First-principles data

1. CsSrI3 in Cmcm: r²SCAN average volume per atom 48.5 Å3/atom
2. InAlB₂SbP₃ in Pmm2, orthorhombic: r²SCAN average volume per atom 18.6 Å3/atom
3. half-Heusler TiCoAs, at 16 GPa: PET-OMat-S+D3(BJ) (machine-learned potential) average volume per atom 13.1 Å3/atom
4. Mn₄Fe₂Si₅Ge in Imm2, orthorhombic: PBEsol average volume per atom 13.3 Å3/atom
5. NiO in Cmcm: r²SCAN average volume per atom 9.1 Å3/atom; vs experimental value: NiO (Fm-3m): volume 9.08 Å³/atom (diffraction)
6. LuGeS in P4/nmm, tetragonal: HISS average volume per atom 19.7 Å3/atom
7. CaSb₂S₃O in Cm, monoclinic: r²SCAN average volume per atom 25.3 Å3/atom
8. FeAs2 in Pnnm: MACE-MPA-0 (machine-learned potential) average volume per atom 14.9 Å3/atom; vs experimental value: volume 15.24 Å³/atom (diffraction)
9. ordered CdSe₀.₂Te₀.₈ in Imm2, orthorhombic: SCAN+rVV10 average volume per atom 33.1 Å3/atom
10. NbWAl in Fmm2, orthorhombic: HSE06 average volume per atom 16.4 Å3/atom
11. MgGe₂Zn₄O₇ in R3m, rhombohedral: MACE-MPA-0 (machine-learned potential) average volume per atom 13.5 Å3/atom
12. GaAl₂N₃ in C222, orthorhombic: r²SCAN average volume per atom 10.7 Å3/atom